Simulation summary

Within GGA-PBEsol, Sr4PSbICl [P-1] (P-1 order) is found to have an energy difference ΔE with respect to the P2/m ordered configuration of -4.680 meV/atom.

C18H4Cl4N4S4 [P-1] (at 2 GPa) was studied in PBEsol+D3, where its calculated E_g^dir equals 1.198 eV.

Within rev-vdW-DF2, Ta3B2 [P4/mbm] is found to have a cell volume per atom of 12.6 Å³ per atom.

In the lab, SiO2 (amorphous, fused quartz) shows a density of 2200 kg/m³ (298 K). Within GGA-PBEsol, silica [P21/c] is found to have an a-axis lattice constant of 8.867 Å, a lattice parameter b of 7.949 Å, a lattice parameter c of 8.866 Å, a ρ of 2.555 g/cm3, an avg. NN distance r_NN of 1.615 Å and an interaxial angle β in the conventional cell of 90.24 deg.

Within r²SCAN, FeIr2Zn [R-3m] (spins parallel) is found to have a N(E) within ~0.4 eV of E_F of 0.632 states/eV per atom, a near-E_F spin polarization of -20.24 % and a largest local spin magnetic moment μ_spin of 3.156 μ_B.

AgTlCoCl4 [I-4] (spins parallel) was studied in GGA-PBEsol, where its cell volume per atom equals 29.5 Å³ per atom.

Within LDA, BiAgTe [C2/c] (remark: doubtful: it relaxed to a cell whose proportions differ from the given one's by over 8%) is found to have a formation energy of 0.04 eV atom⁻¹.

Within vdW-DF2, Al5FePdSr [Imm2] is found to have a N(E) within ~0.2 eV of E_F of 0.605 states/eV per atom, a near-E_F spin polarization of -29.94 % and a largest local spin magnetic moment μ_spin of 1.538 μ_B.

Within PBEsol+DMFT, VZrPtTe6 [Cm] is found to have a calculated bandgap of 0.00 eV.

Within Stillinger-Weber (force field), Zn6CdSe7 [R3m] is found to have a frequency of the lowest Γ-point optical mode (negative values denote imaginary frequencies) of 29.32 1/cm.

Ga2NiHf [Cmcm] was studied in r²SCAN+rVV10, where its N(E) within ~0.2 eV of E_F equals 0.422 states/eV per atom.

ZrLa4N5 [I4/m] was studied in r²SCAN, where its ρ equals 7.006 g/cm3, its avg. NN distance r_NN equals 2.408 Å, its a-axis lattice constant equals 8.127 Å, its lattice parameter c equals 5.145 Å and its mean bond length between the La site and its 6 nearest neighbours equals 2.629 Å.

Measurements on CsNiF3 (P63/mmc) find a volume of 17.60 Å³/atom (diffraction). Within GGA-PBEsol, 2H-cesium nickel fluoride (no spin) is found to have a cell volume per atom of 17.0 Å³ per atom.

CuCdO2 [I-42d] was studied in r²SCAN, where its N(E) within ~0.2 eV of E_F equals 0.368 states/eV per atom, its near-E_F spin polarization equals -97.09 % and its largest local spin magnetic moment μ_spin equals 0.617 μ_B.

Co2Zr2Sc3 [C2/m] (at 8 GPa) was studied in GGA-PBEsol, where its calculated bandgap equals 0.00 eV.

cesium hexafluoroaluminate [I4/m] was studied in GW (G0W0 from HSE06), where its calculated E_g^dir equals 10.48 eV.